With HSE06+BSE, we obtain for Sc3YO6 [P3m1, trigonal] a refractive index at 589 nm with excitons of 2.242.

Calculations on CoNiTe4 [P2_1/c, monoclinic] with PBEsol yield a calculated band gap of 0.00 eV.

With PBEsol, we obtain for V3W2 [R-3m, rhombohedral] a density of states within about 0.2 eV of the Fermi level of 1.024 states/eV per atom, a shear modulus (Hill average) of 68.10 GPa, a Young's modulus (Hill average) of 187.0 GPa, an elastic constant C11 of 329.1 GPa, an elastic constant C12 of 201.2 GPa and an elastic constant C13 of 207.5 GPa.

Calculations on TiNiGa [P-62m, hexagonal] (-0.5% biaxial strain in the (10-10) plane) with r2SCAN yield a lattice constant c of 3.102 Å, a density of 7.206 g/cm³, a mean distance to the nearest neighbour of 2.478 Å, a shortest distance from Ga to its first shell of neighbours of 2.400 Å, a longest distance from Ga to its first shell of neighbours of 2.479 Å and a strain normal to the (10-10) plane of 0.413 %. Experiment gives unstrained TiNiGa (P-62m) a = 6.798, c = 3.167 Å (diffraction).

Calculations on Sn3S3Se2Te [P3m1, trigonal] (on the lattice of Zr3S3Se2Te) with r2SCAN yield a density of states within about 0.2 eV of the Fermi level of 0.150 states/eV per atom.

Calculations on berndtite (SnS2) [P-3m1, trigonal] with DD-r2SCANH yield a calculated band gap of 2.53 eV. Experiment gives it a band gap of 2.28 eV (single crystal, p-type, halogen-free vapor transport, 5% excess sulfur).

With HSE06, we obtain for ZrTiZnN [P2/m, monoclinic] a volume of 14.7 Å³ per atom.

Calculations on Si5C3Ge2 [I-4m2, tetragonal] (-1.6% biaxial strain in the (001) plane) with HSE06 yield a volume of 13.7 Å³ per atom.